Calculated properties

trigonal NiCoTe2 (P-3m1) (+1% strain applied along the [0001] axis) was studied in SevenNet-l3i5 (machine-learned potential) (remark: without LO-TO splitting), where its ω_max(Γ) equals 190 cm-1.
wurtzite CdTe (P6_3mc) was studied in WC, where its average volume per atom equals 34.4 Å3/atom. Experiment gives CdTe (F-43m) a volume of 34.01 Å³/atom (diffraction).
trigonal Sb8Se3Te (P3m1) was studied in DFT (PBE) (remark: doubtful), where its DOS within ~0.4 eV of EF equals 0.444 states/eV per atom.
trigonal Te (P3221) (at 1 GPa) was studied in PBE+D3(BJ) (remark: doubtful), where its mean nearest-neighbour (NN) spacing equals 2.933 angstrom.
monoclinic MnPS3 (C2/m) (+0.75% strain applied along the [010] axis) was studied in PBE0, where its magnetization M equals 0.00 μB/atom.
Within optB88-vdW, hexagonal Cu2PBr (P-6m2) (P = 2 GPa) is found to have a calculated band gap Eg of 0.00 eV.
SnBi2Sb2Te7 (P-3m1) (at 1 GPa) was studied in PBEsol+D3(BJ) (remark: doubtful: the gap is so narrow that the bands may be crossed or inverted), where its calculated band gap Eg equals 0.12 eV.
orthorhombic Ba3B2As4 (P2_12_12_1) (P = 6 GPa) was studied in DFT (PBEsol), where its CBM effective mass equals 0.36 m₀.
Within DFT (PBE), tetragonal Al3NiPtIr (P4mm) is found to have a DOS within ~0.2 eV of EF of 0.324 states/eV per atom.
Within DFT (PBEsol), monoclinic Co3MgO4 (P2/m) is found to have a magnetization M of 0.00 μB/atom.
Within PW91, W2MoGeSi5 (Fmm2) (remark: doubtful) is found to have a DOS within ~0.2 eV of EF of 0.089 states/eV per atom.
Within r²SCAN+D4, orthorhombic BiSrO2I (Cmcm) ((010) in-plane biaxial strain of +1%) is found to have a calculated band gap Eg of 3.26 eV.
hexagonal InAgAu2 (P-6m2) was studied in WC, where its DOS within ~0.2 eV of EF equals 0.254 states/eV per atom and its mean Fermi velocity ⟨vF⟩ equals 10.28 10⁵ m/s.
tetragonal GaIn2SbAs4 (I-4) was studied in DFT (PBEsol), where its crystallographic density Dx equals 5.290 g/cm³, its mean nearest-neighbour (NN) spacing equals 2.569 angstrom, its a-axis lattice constant equals 6.056 angstrom, its cell length c equals 12.34 angstrom and its mean bond length between the Sb site and its 4 nearest neighbours equals 2.772 angstrom.
LaNdO3 (P3m1) was studied in MACE-MPA-0 (machine-learned potential), where its GH equals 37.63 GPa, its VRH-averaged elastic modulus E equals 102.0 GPa, its single-crystal elastic constant C11 equals 198.8 GPa, its single-crystal elastic constant C12 equals 118.5 GPa, its single-crystal elastic constant C13 equals 81.24 GPa and its single-crystal elastic constant C33 equals 134.9 GPa.
Within DFT (r2SCAN), tetragonal BaTiO3 (P4mm) (-1% uniaxial strain along [100]) (remark: without LO-TO splitting) is found to have an ω_max(Γ) of 560 cm-1. Experiment gives unstrained BaTiO3 (P4mm) a highest zone-centre phonon of 515 cm⁻¹ (single crystal, Raman).
hexagonal InTaScC (P-6m2) was studied in DFT (PBEsol), where its crystallographic density Dx equals 9.011 g/cm³, its mean nearest-neighbour (NN) spacing equals 2.414 angstrom, its a-axis lattice constant equals 3.199 angstrom, its cell length c equals 14.67 angstrom and its mean bond length between the Ta site and its 3 nearest neighbours equals 2.166 angstrom.
A sheet of GeS (+2.4% biaxial strain in its plane) was studied in DFT (PBEsol), where its electron affinity χ equals 3.41 eV.
rhombohedral AlMg (R-3m) (+1% strain applied along the [1-100] axis) was studied in DFT (PBEsol), where its calculated band gap Eg equals 0.00 eV. In experiments on unstrained AlMg (phase not stated), the band gap is 0 eV (metallic, no gap).
Within PBE+U, EuGd2S4 (I-42d) is found to have a formation energy from the elements of -2.34 eV per atom.
Within DFT (r2SCAN), W3Re (P2/m) (+1% biaxial strain in the (001) plane) is found to have a DOS within ~0.2 eV of EF of 0.646 states/eV per atom and a mean Fermi velocity ⟨vF⟩ of 6.395 10⁵ m/s.
B2NP (P3m1) (+1% uniaxial strain along [0001]) was studied in DFT (PBEsol), where its min. optical phonon freq. at Γ (imag. as negative) equals 271.4 cm-1.
Hf2TiNb4N7 (Imm2) (+3.38% shear strain between [100] and [001]) was studied in WC, where its DOS within ~0.4 eV of EF equals 0.412 states/eV per atom.
rhombohedral GaInPAs (R3m) ((0001)-plane biaxial strain: +2%, cell clamped out of plane) was studied in HSE06@PBE (remark: doubtful: a single step from semilocal orbitals may not be sound here), where its calculated band gap Eg equals 0.15 eV.